Calculated properties

compound  symmetry  case  experiment  theory  remark  result
magnesium cadmium zinc telluride (MgCd2Zn4Te7)  R3m  -  -  HSE06  -  volume 31.4 Å³ per atom
magnesium aluminum selenide (MgAl2Se4)  Ima2  C2-type ordering  -  PBEsol  -  mean electron effective mass 0.20 electron masses
VRuCoAl  P4mm  -  -  mBEEF  -  density of states within about 0.2 eV of the Fermi level 0.481 states/eV per atom; mean Fermi velocity 1.984 10⁵ m/s; spin polarisation near the Fermi level 85.01 %; largest spin moment on one atom 1.068 μB
niobium palladium sulfide (Nb2PdS4)  C2/m  -  -  r²SCAN  -  elastic Debye temperature 276.0 K
rubidium rhodium sulfide (RbRhS2)  R3m  -  -  PBEsol+DMFT  -  largest lasting moment of a d shell in the paramagnet 0.034 μB; largest instantaneous moment of a d shell 1.161 μB
intermetallic AgIrCu2Al2  Fmm2  -  -  PBEsol  -  formation energy -0.02 eV per atom
CaZn  Pm-3m  -  -  vdW-DF-cx  -  elastic constant C44 36.24 GPa; Poisson's ratio (Hill average) 0.320; longitudinal speed of sound in a polycrystal 4.481 km/s; transverse speed of sound in a polycrystal 2.305 km/s; elastic Debye temperature 271.9 K
cesium potassium thallium chloride (CsK2TlCl4)  P2/m  +1.5% equibiaxial strain in (010)  -  r²SCAN  -  hole mass (harmonic mean over directions) 1.914 m_e; median energy of the optical transitions 9.454 eV; energy relative to the unstrained cell 1.169 meV/atom; mean in-plane stress, positive in tension 0.442 GPa
PdCo2PtGe2  Amm2  -  -  vdW-DF2  -  calculated band gap 0.00 eV
ordered Mg0.5Zn0.5ZrPt2  R3m  R3m ordering, 25% unlike pairs  -  r2SCAN+SOC  doubtful: it includes the strain energy of another functional's geometry  energy relative to the R-3m order with 100% unlike pairs 59.69 meV/atom
1T-HfTe2  P-3m1  -  -  vdW-DF3-opt2  -  density of states within about 0.2 eV of the Fermi level 0.293 states/eV per atom; mean Fermi velocity 4.662 10⁵ m/s
intermetallic InBi  P2/m  P2/m ordering, 42% unlike pairs  InBi (P4/nmm): volume 29.88 Å³/atom (diffraction)  PBEsol  -  volume 29.2 Å³ per atom
La3LuSc2O9  P3m1  -1% biaxial strain in the (0001) plane  -  r²SCAN  -  calculated smallest direct gap 3.238 eV
intermetallic PdCoCu4  Pmmm  -  -  PBEsol+DMFT  -  largest lasting moment of a d shell in the paramagnet 1.328 μB; largest instantaneous moment of a d shell 1.710 μB; mass enhancement of the quasiparticles 4.010
intermetallic Ti3Ru5Al2  P4/mmm  -  -  SevenNet-0 (machine-learned potential)  -  elastic constant C44 64.20 GPa; Poisson's ratio (Hill average) 0.362; longitudinal speed of sound in a polycrystal 6.055 km/s; transverse speed of sound in a polycrystal 2.814 km/s; elastic Debye temperature 389.4 K
As1 Ba1 Bi1 O6  P312  -  -  DD-r2SCANH  -  calculated band gap 4.04 eV
intermetallic Sc4RhLi2Ga  R-3m  -  -  r²SCAN  -  formation energy -0.48 eV per atom
intermetallic La2Rh3Al  R-3m  -  -  PBEsol  -  elastic constant C33 241.6 GPa; elastic constant C44 24.37 GPa; Poisson's ratio (Hill average) 0.341; longitudinal speed of sound in a polycrystal 4.494 km/s; transverse speed of sound in a polycrystal 2.207 km/s; elastic Debye temperature 278.7 K
hafnium zirconium tantalum sulfide (HfZrTaS6)  -  isolated sheet  -  AM05  doubtful  work function 5.32 eV
SrCaNI  R-3m  -  -  BEEF-vdW  -  hole mass (harmonic mean over directions) 5.320 m_e; shear modulus (Hill average) 25.97 GPa; Young's modulus (Hill average) 65.03 GPa; elastic constant C11 85.03 GPa; elastic constant C12 33.21 GPa
MgPb5O6  P4mm  at 3 GPa  -  PBE0@PBE  -  calculated smallest direct gap 3.491 eV
Al2 Ir1 Mn2 Pt1 Rh2  P-4m2  -  -  SevenNet-0 (machine-learned potential)  without LO-TO splitting  highest zone-center phonon frequency 267 cm⁻¹
Ta6PtAl  Pm-3  -  -  r2SCAN+rVV10  doubtful: it includes the strain energy of another functional's geometry  formation energy -0.32 eV per atom
manganese titanium vanadium selenide (MnTiVSe4)  Cm  up-up-down-down magnetic structure  -  PBEsol  -  density of states within about 0.4 eV of the Fermi level 0.707 states/eV per atom; largest spin moment on one atom 3.471 μB; energy relative to the parallel start -10.41 meV per Mn atom